Computed values

evGW@r²SCAN predicts that the indium gallium phosphide In2GaP3 (I-4m2) (at 2 GPa) has a theoretical minimum direct band gap of 1.952 eV.

HISS gives the Sr-Sc-Zn-Ga compound SrScZn2Ga2 (P-3m1) (on the lattice of SrYZn2Ga2) a DOS near EF (about ±0.2 eV) of 0.328 states/eV per atom.

LDA gives the Co-Ni compound Co4Ni (Immm) (remark: doubtful: it includes the strain energy of another functional's geometry) a ΔHf of 0.05 eV atom⁻¹.

When C (Fd-3m) is measured, the volume is 5.67 Å³/atom (diffraction). GFN1-xTB (tight binding) gives C (Fd-3m) a volume of 5.6 A^3/atom.

HSE03 gives the strontium palladium silver nitride Sr2PdAgN (P4/mmm) a volume of 22.7 A^3/atom.

HSE06 predicts that the niobium vanadium nitride Nb4VN5 (Amm2) has a DOS near EF (about ±0.2 eV) of 0.039 states/eV per atom.

DD-r²SCANH predicts that K5PS (P4/mmm) has a theoretical E_gap of 1.85 eV.

r2SCAN gives Al3BN2P2 (P-4m2) (remark: doubtful) an orientationally averaged effective hole mass (harmonic average) of 0.437 m_e.

HSE06 predicts that the titanium vanadium oxide Ti3VO6 (R3) (remark: doubtful) has a maximum atom-resolved spin moment of 2.384 μB.

PET-MAD-S 1.6 (machine-learned potential) predicts that RbAlS2 (C2/c) has a bulk modulus B of 18 GPa.

PBEsol gives YTaO4 (I41/amd) a θD from the mean sound velocity of 355.9 K.

HISS gives the Ti-V-Ni compound TiVNi6 (Cmmm) a DOS near EF (about ±0.2 eV) of 0.303 states/eV per atom.

r²SCAN+SOC predicts that the lithium aluminum phosphide Li3AlP2 (Ibam) has a conduction-band effective mass of 0.69 m_e.

HISS predicts that Sn5GeSi4 (Imm2) has a volume of 26.8 A^3/atom.

PET-OMat-S (machine-learned potential) predicts that TaNb3C2As2 (P3m1) has an elastic stiffness coefficient c44 of 158.6 GPa, a ν_VRH of 0.241, an aggregate compressional wave velocity VP of 6.413 km s⁻¹, a vt (polycrystal) of 3.747 km s⁻¹ and a θD from the mean sound velocity of 506.8 K.

PET-OMat-S (machine-learned potential) gives the tungsten titanium nitride WTi3N4 (P3m1) an elastic stiffness coefficient c44 of 34.97 GPa, a ν_VRH of 0.406, an aggregate compressional wave velocity VP of 6.463 km s⁻¹, a vt (polycrystal) of 2.571 km s⁻¹ and a θD from the mean sound velocity of 376.7 K.

optB88-vdW predicts that the Mg-In-Zr-Cu compound MgInZr8Cu2 (I4/mmm) has a DOS near EF (about ±0.4 eV) of 0.849 states/eV per atom.

PBEsol predicts that Ba4N2HI (R-3m) has an elastic stiffness coefficient c33 of 62.85 GPa, an elastic stiffness coefficient c44 of 19.80 GPa, a ν_VRH of 0.283, an aggregate compressional wave velocity VP of 3.399 km s⁻¹, a vt (polycrystal) of 1.871 km s⁻¹ and a θD from the mean sound velocity of 207.8 K.

SCAN predicts that Sc2NbGaC (P4/mmm) has a DOS near EF (about ±0.2 eV) of 0.573 states/eV per atom.

PBEsol predicts that LuScAl2O6 (R3) has a theoretical E_gap of 4.88 eV.

r²SCAN+SOC gives the silver silicide AgSi (Immm) a volume of 17.8 A^3/atom.

Experimentally, unstrained MoP2 (orthorhombic Cmc21) has a band gap of 0 eV (metallic, no gap). HSE06 gives the molybdenum phosphide MoP2 (Cmc21) (+6.75% shear strain between [001] and [010]) a theoretical E_gap of 0.00 eV.

HSE06+D3(BJ) gives In4SSe3Te2 (R3m) (on the lattice of Sb4SSe3Te2) a DOS near EF (about ±0.2 eV) of 0.093 states/eV per atom.

r2SCAN gives Li2SnSSe2 (Imm2) a theoretical minimum direct band gap of 1.270 eV.

PBEsol predicts that the Ca-Ni-Zn-Al compound CaNi3ZnAl (P2/m) has a ρ(300 K) of 13.7 μΩ cm.

r²SCAN+SOC predicts that the scandium aluminum nitride Sc4Al3N7 (R3m) has a theoretical E_gap of 0.69 eV.

r2SCAN gives Li2Ta2SeS3 (P3m1) (+1.5% uniaxial strain along [1-100]) a static k value of 14.4.

r2SCAN predicts that RbNaSe (P4/nmm) has a volume of 30.9 A^3/atom.

PBEsol gives the Ag-Au-In compound AgAuIn2 (Amm2) a bulk modulus B of 80 GPa.

LDA (VWN) predicts that TiWGe2Si2 (F222) has a theoretical E_gap of 0.00 eV.

EAM (force field) gives the Ta-Fe compound Ta5Fe (P4/mmm) (+2.4% biaxial strain in the (100) plane, other dimensions held) (remark: without LO-TO splitting) an ω_max(Γ) of 192 cm⁻¹.

PBEsol predicts that AuInI4 (I-4) has an orientationally averaged effective hole mass (harmonic average) of 0.660 m_e, a G_Hill of 5.24 GPa, a polycrystalline Young's modulus (Hill) of 12.96 GPa, an elastic stiffness coefficient c11 of 11.38 GPa and an elastic stiffness coefficient c12 of 4.45 GPa.